Computed values

DFT (PBEsol) predicts that tetragonal MgPbS2 [I-42d] has a conduction-band effective mass of 0.48 m_e. r2SCAN meta-GGA gives cubic BiDyBa2O6 [Fm-3m] (at 4 gigapascals) a DOS within ~0.2 eV of EF of 0.332 states/eV per atom, a DOS spin polarization near EF of -97.51 % and a largest local spin magnetic moment μ_spin of 4.940 μ_B. MACE-MPA-0 (machine-learned potential) predicts that rhombohedral ZrHf5S3 [R3] has a Voigt–Reuss–Hill shear modulus of 67.65 GPa, a modulus of elasticity (Hill average) of 174.5 GPa, a c11 of 242.8 GPa, a c12 of 99.47 GPa, a c13 of 87.13 GPa and a c33 of 213.5 GPa. GFN1-xTB (tight binding) gives monoclinic Bi6S2Te7 [C2/m] (-4.5% biaxial strain parallel to (100)) a ΔE vs. the undeformed cell of 5.469 meV atom⁻¹ and a mean biaxial stress (tension positive) of 0.025 GPa. DFT (PBEsol) predicts that tetragonal MnLi2SiSe4 [I-42m] (+1.5% biaxial strain parallel to (001)) has an atomic volume of 22.8 Å^3/atom. HSE06 hybrid DFT predicts that SmHO2 [P21/m] has a magnetic moment of 1.25 μB per atom. DFT (PBEsol) gives tetragonal Cu4SrSb4 [I4/m] a bulk modulus of 57 GPa. r2SCAN meta-GGA predicts that orthorhombic VSc2AsO8 [Amm2] (+2.25% biaxial strain in (001), no Poisson relaxation) has a median energy of optical transitions of 7.496 eV and a mean biaxial stress (tension positive) of 5.165 GPa. HSE06 hybrid DFT predicts that CsHSb2MoO9 [P21/c] (remark: doubtful: the cell isn't fully relaxed) has a θD^el of 244.8 K. optPBE-vdW gives TaW3Cu2 [Cmmm] an atomic volume of 15.4 Å^3/atom. r2SCAN+rVV10 gives rhombohedral Ga8Pt6Si [R-3] an atomic volume of 16.1 Å^3/atom. HSE06 hybrid DFT predicts that tetragonal Pt9Co2Mn [P4/mmm] has a formation energy per atom of -0.46 eV atom⁻¹. SCAN gives cubic platinum(II) oxide [F-43m] a DOS within ~0.2 eV of EF of 1.466 states/eV per atom and a mean magnitude of the group velocity on the Fermi surface of 3.028 10⁵ m/s. rev-vdW-DF2 predicts that orthorhombic PtTiSi [Pnma] (remark: doubtful: it includes the strain energy of another functional's geometry) has a formation energy per atom of -1.00 eV atom⁻¹. GFN1-xTB (tight binding) gives Pb5SnZnSe7 [R3m] (+1% uniaxial strain along [0001]) an atomic volume of 25.0 Å^3/atom. r2SCAN meta-GGA gives rutile TaO2 [P42/mnm] (-2.4% biaxial strain in the (110) plane) a calculated E_gap of 0.00 eV. Experiment gives TaO2 (P42/mnm) a band gap of 0.3 eV (film, spectroscopic ellipsometry). HSE06+D3 gives monoclinic CI3F3Ge [C2/m] a conduction-band effective mass of 1.18 m_e. DFT (PBEsol) gives tetragonal ZnPt2CaSi [P4/nmm] (remark: without LO-TO splitting) a highest Γ-point phonon frequency of 410 1/cm. r2SCAN+D3(BJ) gives Hf2Zr2Se7Te [Pm] (-0.75% uniaxial strain along [100]) a ΔE vs. the undeformed cell of 0.530 meV atom⁻¹ and a σ (uniaxial, tension positive) of -0.817 GPa. r2SCAN meta-GGA gives tetragonal Ag2RhSrF8 [I-4m2] (at 8 gigapascals) (remark: doubtful) a mean nearest-neighbour distance of 2.171 Å. HSE06+D3(BJ) gives orthorhombic carbon disulfide [Pbcn] (at 6 gigapascals) a mh* (harmonic average over directions) of 0.590 m_e. PBEsol+DMFT predicts that cubic RhFe3 [Fm-3m] has a highest long-lived on-site d-electron moment in the paramagnetic (PM) phase of 2.417 μ_B and a maximum instantaneous local moment of a d shell of 2.690 μ_B. DFT-LDA gives orthorhombic ordered CsMg0.5Cd0.5AgS2 [C222] a formation energy per atom of -0.94 eV atom⁻¹. r2SCAN meta-GGA predicts that rhombohedral ZnCuNiY [R3m] (+1% axial strain in the [11-20] direction) has an average strain perpendicular to the loading direction of -0.344 %. DFT (PBEsol) gives rhombohedral H4MnSb3NS6 [R3] (keeping the H4MnAs3NS6 lattice) a largest local spin magnetic moment μ_spin of 4.143 μ_B. r2SCAN+rVV10 predicts that monoclinic Sn2MoS5Se [Cm] has an atomic volume of 22.5 Å^3/atom. r2SCAN meta-GGA gives Mg3Zn4S5Se2 [R3m] an atomic volume of 21.7 Å^3/atom. DFT (PBEsol) gives rhombohedral Al2MnGeO6 [R3] (keeping the MnAl2SnO6 lattice) a Voigt–Reuss–Hill shear modulus of 85.12 GPa, a modulus of elasticity (Hill average) of 216.8 GPa, a c11 of 309.8 GPa, a c12 of 122.0 GPa, a c13 of 72.34 GPa and a c33 of 291.7 GPa. PBE0@PBE gives cubic cesium auride [Pm-3m] (at 4 gigapascals) a calculated E_gap of 1.35 eV. Experimentally, CsAu (CsCl type, Pm-3m) at ambient pressure has an optical gap of 2.6 eV (298 K). r2SCANh predicts that triclinic BiAgS [P1] (at 2 gigapascals) has an atomic volume of 25.1 Å^3/atom. r2SCAN meta-GGA predicts that monoclinic CrMo2W2C5 [Pm] (ordered, space group Amm2, 25% unlike pairs) has a DOS within ~0.4 eV of EF of 0.219 states/eV per atom. DFT (PBEsol) predicts that cubic AlRuCrHf [F-43m] (+1.6% biaxial strain parallel to (111)) has a largest local spin magnetic moment μ_spin of 2.783 μ_B, a ΔE vs. the undeformed cell of 8.488 meV atom⁻¹ and a mean biaxial stress (tension positive) of 5.640 GPa.